1. SrCaGe2N2 (P4mm, tetragonal), m/n superlattice, m = 1, n = 1: LDA calculated band gap 0.0 eV
2. orthorhombic Cu3Ge: r²SCAN lattice parameter a 4.176 angstrom, length of lattice vector b 5.246 angstrom, unit-cell parameter c 4.522 angstrom, volumetric mass density 8.827 g/cm^3, mean NN distance 2.569 angstrom, mean interatomic distance between germanium and its 12 nearest neighbouring atoms 2.597 angstrom; vs experimental value: a = 4.2 Å (on the paper's own axes)
3. Y6Ru4ZnCd (P4/mmm, tetragonal), m/n superlattice, m = 2, n = 2: GGA-PBEsol cell volume per atom 20 Å³/atom
4. Ca2LaScCu2Se6 (P-1, triclinic), m/n superlattice, m = 2, n = 2: HSE enthalpy of formation -1.7 eV/atom